Benchmark for UMoO5 (Pcca)

Volume. Calculations give 13.96 Å³/atom with r2SCAN+U. Experiment gives 13.80 Å³/atom (293 K, diffraction).